First-principles data

* wurtzite boron nitride, neutral N vacancy, B-rich chemical potentials, 36 atoms per supercell, biaxial ε∥ = +1.5% in (0001): DFT (PBEsol) defect formation enthalpy ΔHf 5.46 eV
* Si₂GeSn (space group P3m1), Bi dopant on a Sn site, x_Bi = 11.1%: DFT (PBEsol) cell parameter a 4.070 angstrom, length of lattice vector c 6.745 angstrom, ⟨d⟩ from the doped site to its 4 NNs 2.679 angstrom, volume change per atom 0.801 %
* SrAgNiAs2 (space group I-4m2), (100) surface, 8.5 Å film: DFT (PBEsol) ⟨dNN⟩ 2.554 angstrom, slab thickness between the outermost nuclei 7.561 angstrom, shortest interatomic contact 2.299 angstrom
* NaLiSe(110) surface (space group F4̄3m), 4.6 Å thick layer: DFT-LDA (remark: doubtful: the cells may differ in a second way, such as a distortion that only some of them made, so their differences needn't come from the stated change) E_vac − E_CBM 1.72 eV
* sodium nitrite (space group Imm2): r2SCAN meta-GGA V/N 12.8 Å³ per atom; vs observed: volume = 13.83 Å³/atom (diffraction)
* alpha-Al2O3 (space group R-3c), (0001) surface, 8.8 Å film: r2SCAN meta-GGA ionization energy 6.89 eV
* Ni₃Ag₃Al₂ (space group Pmm2), Cd dopant on an Al site (site 1 of 2), x_Cd = 12.5%: DFT (PBE) N(E) within ~0.4 eV of EF 0.606 states/eV per atom
* BiSb₃Te₆, P dopant on a Te site (site 1 of 6) in a sheet, 1 in every 12 substituted: DFT (PBEsol) (remark: doubtful) total spin moment per cell 0.332 Bohr magnetons, maximum spin magnetic moment on a single atom 0.021 Bohr magnetons
* B₂NP (space group R3m), Se dopant on a P site, 1 in every 7 substituted: revTPSS calculated HOMO-LUMO gap 0.000 eV
* TiSnO₄ (space group Cmmm), vanadium dopant on a Ti site, 1 in every 4 substituted: HSE06+D3(BJ) calculated HOMO-LUMO gap 3.094 eV, total spin moment per cell 1 Bohr magnetons, maximum spin magnetic moment on a single atom 0.814 Bohr magnetons
* Li4NH (space group C2/c), C substituting for N, 1 in 4: r²SCAN+D3(BJ) (remark: doubtful: it includes the strain energy of another functional's geometry) substitution energy E_sub 3.99 eV
* 2H-indium arsenide(101̄0) surface, 3.7 Å thick layer: PBE+D3(BJ) ionization energy 5.01 eV; vs observed: InAs (F-43m): ionisation energy = 5.42 eV